DFT results

Compound; Space group; System; Method; Remark; Highest optical phonon frequency at Γ [cm⁻¹]; experiment
FeB; P-6m2, hexagonal; +0.75% (11-20) biaxial strain; PBEsol; without LO-TO splitting; 643; -
Sn3Pb3S2Se4; C2, monoclinic; -1% (010) biaxial strain; PET-OMat-S (machine-learned potential); without LO-TO splitting; 195; -
tetragonal SrWO4; -; +1.6% [110] uniaxial strain, lateral dimensions fixed; PBEsol; without LO-TO splitting; 911; unstrained SrWO4 (I41/a): highest zone-centre phonon = 921 cm⁻¹ (room-temperature Raman scattering)
Ag2CuAl; Pmmm, orthorhombic; -; PET-OMAD-S (machine-learned potential); without LO-TO splitting; 246; -
Nb4N5; I4/m, tetragonal; +1.5% [100] uniaxial strain, lateral dimensions fixed; MACE-MPA-0 (machine-learned potential); without LO-TO splitting; 499; -
Rb2LiIrI6; P-3m1; at 2 GPa; HSE06; "doubtful: two programs disagree under PBEsol; without LO-TO splitting"; 274; -
β-HgS; -; +1% (001) biaxial strain; PET-OMAD-S+D3(BJ) (machine-learned potential); without LO-TO splitting; 185; HgS (F-43m): highest zone-centre phonon = 177 cm⁻¹ (film, optical spectra)
Al4InP3Se3; Pmm2; -; MACE-MPA-0 (machine-learned potential); without LO-TO splitting; 429; -
InAl2NP2; I-4m2, tetragonal; [100], [001] shear strain component = +1.5%; PBEsol; without LO-TO splitting; 484; -
scheelite-type HfSiO4; I41/a, tetragonal; +2.4% (110) biaxial strain; PBEsol; without LO-TO splitting; 864; unstrained HfSiO4 (I41/amd): highest zone-centre phonon = 1022 cm⁻¹ (powder, Raman spectroscopy)
CsHg2InSe4; I222, orthorhombic; -; PBEsol; without LO-TO splitting; 240; -
In3AlP2As2; P3m1; -3% uniaxial strain along [1-100]; PBEsol; without LO-TO splitting; 376; -
Pb4CGe3; P-4m2, tetragonal; +3% (001) biaxial strain, out-of-plane dimension fixed; MACE-MPA-0 (machine-learned potential); without LO-TO splitting; 318; -
Ba2Sb; Fm-3m, cubic; -; HSE06; without LO-TO splitting; 106; -
ordered Sn0.5Ge0.2Si0.3; R3m, rhombohedral; under 2 GPa pressure; PBEsol; without LO-TO splitting; 373; -
CrAlF6; R-3, rhombohedral; -; r2SCAN; without LO-TO splitting; 676; -
ZrPbO4; Cmmm, orthorhombic; -; SevenNet-l3i5 (machine-learned potential); without LO-TO splitting; 685; -
stannite-type CuMn2InSe4; I-42m; -1.5% biaxial strain in the (001) plane; SevenNet-0 (machine-learned potential); without LO-TO splitting; 199; -
Hg3ZnSeTe3; Pmm2; -; PET-MAD-S 1.6+D3(BJ) (machine-learned potential); without LO-TO splitting; 189; -
ordered Zn0.6Hg0.4Te; R3m, rhombohedral; -; PBEsol; without LO-TO splitting; 191; -
HfV2Ga4; I4/mmm, tetragonal; -; PET-OMAD-S (machine-learned potential); without LO-TO splitting; 291; -
Hf3NbCN3; Pm-3m, cubic; -; PBEsol; without LO-TO splitting; 604; -
Y2CuAg; Amm2, orthorhombic; -; HSE06; without LO-TO splitting; 161; -
ordered HfS1.5Se0.5; Pm, monoclinic; -; rVV10; without LO-TO splitting; 311; -